Si3C (space group R3m), at 15 GPa by PET-OMat-S (machine-learned potential) => volume per atom 13 Å³ per atom
GeSb2Te4, freestanding sheet by HSE06@PBE => theoretical energy gap 0.7 eV
W3MoSe8 (space group P-6m2) by GFN1-xTB (tight binding) => volume per atom 19 Å³ per atom
Ca2TiSnO6 (space group P4/mmm) by rigid-ion Morse (force field) (remark: without LO-TO splitting) => highest optical phonon frequency at Γ 836 cm-1
ilmenite CdTiO3 (space group R-3), +2% biaxial strain in the (0001) plane, other dimensions held by hybrid DFT (HSE06) => theoretical lowest direct band-gap energy E_dir 4.650 eV [expt.: CdTiO3 (R-3): band gap 4.03 eV (film, 174.85 nm, UV-Vis transmission)]
CdHgSSe (space group R3m), -1.5% uniaxial strain along [0001], other dimensions held by DFT (r2SCAN) => strain energy E_s 1.847 meV per atom, uniaxial tensile stress (negative in compression) -1.298 GPa
CoPtCu2Al8 (space group C222) by MACE-MPA-0 (machine-learned potential) => bulk elastic modulus 131 GPa
Ga6InAs3Sb4 (space group R3m) by DFT (PBE) => heat of formation -0.2 eV per atom